Simulation summary

Calculations on monoclinic Zn2MoO4(TeO3) in P21 with PBE0 yield an average volume per atom of 14.6 A^3/atom. As measured, it has a volume of 14.14 Å³/atom (293 K, diffraction).